| compound | space group | functional | remark | formation enthalpy [eV per atom] | experiment |
|---|---|---|---|---|---|
| NiB4 | R-3m | HSE06 | - | -0.04 | - |
| CuTaO3 | R-3c | HSE06 | - | -2.14 | - |
| Rb2YScSe2S2 | P2/m | GGA-PBEsol | - | -1.76 | - |
| AlSe | R3m | HSE06+D3(BJ) | - | -0.79 | - |
| Li2CrOBr5 | Cm | HSE06 | - | -1.15 | - |
| Mg4VO5 | I4/m | HSE06 | not the ground state | -2.73 | - |
| Ge2TeSe3 | P-3m1 | rVV10 | - | -0.04 | - |
| Pt5Ga | C2/m | MACE-MPA-0 (machine-learned potential) | - | -0.26 | - |
| Mg2PdO4 | Cmmm | LDA | - | -2.08 | - |
| TiHfCAs | P63mc | r²SCAN | - | -1.07 | - |
| LaZr3N4 | Cmmm | MACE-MPA-0 (machine-learned potential) | - | -1.60 | - |
| Pb3SSe2 | P-3m1 | WC | - | -0.54 | - |
| SrSiF | R-3m | SOGGA11 | doubtful: it relaxed to a cell whose proportions differ from the given one's by over 8% | -1.99 | - |
| Ta3Au2 | I4/mmm | mBEEF | - | -0.20 | - |
| Pt10GaSn | P-1 | optB88-vdW | doubtful: it includes the strain energy of another functional's geometry | -0.14 | - |
| BeLi2Cl4 | I-42m | PET-OMAD-S (machine-learned potential) | - | -1.70 | BeLi2Cl4 (phase not stated): formation enthalpy -1320 kJ/mol (298 K) |
| BeHg2S3 | Imm2 | PET-OMat-S (machine-learned potential) | - | -0.38 | - |
| Ba2CdTe2F2 | P-4m2 | r²SCAN | - | -2.58 | - |
| LaAgSb | P-6m2 | revTPSS | doubtful: it includes the strain energy of another functional's geometry | -0.76 | - |
| BaY | Cmmm | MACE-MPA-0 (machine-learned potential) | - | 0.30 | - |
| RbKNaAs | F-43m | HSE06 | - | -0.34 | - |
| Nb6PtAu | Pm-3 | LAK | doubtful: it includes the strain energy of another functional's geometry | -0.28 | - |
| K3CdH5 | I4/mcm | mBEEF | - | -0.26 | - |
| Zn2Hg2SSe2Te | Pmm2 | LDA | - | -0.41 | - |
| Ba3CaSn2Bi2 | Fmmm | r²SCAN+SOC | doubtful: it includes the strain energy of another functional's geometry | -0.76 | - |
| AlInGaAsP2 | C2221 | r²SCAN | - | -0.51 | - |
| Ra2LaBiO6 | R-3 | SOGGA | - | -2.39 | - |
| HgSe | P42/mnm | GGA-PBEsol | - | -0.17 | HgSe (F-43m): formation enthalpy -46 kJ/mol (298 K, thermochemical tables) |
| NaBeAs | P-6m2 | r²SCAN | - | -0.51 | - |
| MgZn4Te4S | I-4 | PET-MAD-S 1.6 (machine-learned potential) | - | -0.74 | - |
| Ir7Rh2 | P-31m | MACE-MPA-0 (machine-learned potential) | - | -0.01 | - |
| Si6CGe5 | C2 | PET-OMAD-S (machine-learned potential) | - | 0.08 | - |